DFT results

SevenNet-l3i5 (machine-learned potential) predicts that C substituting for N (site 4 of 4) in HfTi2N3 [P2/m] (1 in 12) has a substitution energy E_sub of 1.52 eV.
PBE predicts that In3Ga3TeSe5 [Pm] has an electronic density of states near the Fermi level (within about 0.4 eV) of 0.395 states/eV per atom.
HSE06@PBE predicts that a sheet of BN [P-6m2] (2 layers) (remark: doubtful) has an ionization energy of 6.68 eV.
PBEsol predicts that Na4ZrSnSe6 [P1] has an electron effective mass of 0.32 m_e.
HSE06@PBE predicts that Sb2S3 [Pnma] has a calculated largest energy gap near the Fermi level of 1.647 eV and a calculated energy separation between the highest filled and lowest empty states of 1.647 eV. When Sb2S3 (Pnma) is measured, the band gap is 1.7 eV (0 K).
PBEsol gives V_P^{0} (next to 4 Ga) in InGa2P3 [P3m1] (24-atom cell, from the pure elements) an energy of formation of 3.11 eV.
HSE06@PBE predicts that Ge4SSeTe2(010) surface [Cm] (10.0 Å film) has a calculated band gap E_g of 0.99 eV.
revPBE+D3(BJ) predicts that V_Se^{0} (site 2 of 2) in In3GaSe2S2 [P3m1] (32-atom cell) has a calculated largest energy gap near the Fermi level of 0.561 eV and a calculated energy separation between the highest filled and lowest empty states of 0.561 eV.
PBE gives a freestanding sheet of Tl5InI6 an alloy formation energy referenced to the corresponding InI and TlI sheets of 0.432 meV atom⁻¹.
rev-vdW-DF2 predicts that Ga3AlAs4 [P3m1] has a calculated largest energy gap near the Fermi level of 0.544 eV and a calculated energy separation between the highest filled and lowest empty states of 0.544 eV. In experiments on Ga0.75Al0.25As (alloy, F-43m), the band gap is 1.81 eV (film, 300 K, direct, reflectivity).
PBE predicts that rock-salt CdO has a volume per atom of 13.5 Å3/atom. As measured, CdO (Fm-3m) has a volume of 12.94 Å³/atom (diffraction).
LDA predicts that TaNbC2(11-20) surface [P-6m2] (7.5 Å film) has an electronic density of states near the Fermi level (within about 0.2 eV) of 0.421 states/eV per atom.
SCAN gives zinc-blende ScN [F-43m] a calculated band gap E_g of 2.79 eV. Measurements on ScN (Fm-3m) find a band gap of 0.9 eV.
PBEsol gives As_Ge in Pt2GeSi [Pmc2_1] (1 in 8) an electronic density of states near the Fermi level (within about 0.4 eV) of 0.272 states/eV per atom.
r2SCAN+rVV10 predicts that TaSnSe4 [P2/m] has an electronic density of states near the Fermi level (within about 0.4 eV) of 0.321 states/eV per atom.
r2SCAN predicts that Ga2AsSb [Pmc2_1] has a shear modulus (VRH average) of 39.70 GPa, a VRH Young's modulus of 97.99 GPa, a polycrystalline Poisson's ratio ν (Hill average) of 0.234, an empirically estimated Vickers hardness of 5.994 GPa, an aggregate compressional wave velocity V_P of 4.587 km s⁻¹ and an aggregate shear-wave velocity V_S of 2.703 km s⁻¹.
optB88-vdW predicts that the (110) surface of B2 NiAl [Pm-3m] (4.1 Å film) has an electronic density of states near the Fermi level (within about 0.2 eV) of 0.768 states/eV per atom.
PBE+D3(BJ) predicts that Ga2AlPAs2 [P3m1] has an electron effective mass of 0.08 m_e.
LDA predicts that LaNi2P2(100) surface [I4/mmm] (6.0 Å film) has a work function φ of 4.10 eV.
LDA gives CoAg(11-20) surface [P-6m2] (6.7 Å film) an electronic density of states near the Fermi level (within about 0.2 eV) of 1.163 states/eV per atom, a spin polarisation near the Fermi level of -77.96 % and a largest atomic spin magnetic moment of 1.756 μB.
LDA predicts that Bi_Si in ZnSiN2 [P3m1] (under +1.2% of biaxial strain in the (0001) plane (on the ordered crystal's own axes), 1 in 9) has a calculated largest energy gap near the Fermi level of 1.226 eV and a calculated energy separation between the highest filled and lowest empty states of 0.000 eV.
GFN1-xTB (tight binding) predicts that Si4Sn3Ge [Fmm2] has a volume per atom of 25.6 Å3/atom.
PBEsol predicts that Ga2NP [P3m1] has a length of lattice vector a of 3.503 Å and a lattice parameter c of 5.839 Å.
PBE predicts that Zr_La in tetragonal LaNbO4 (1 in 4) has a substitution energy E_sub of 2.52 eV.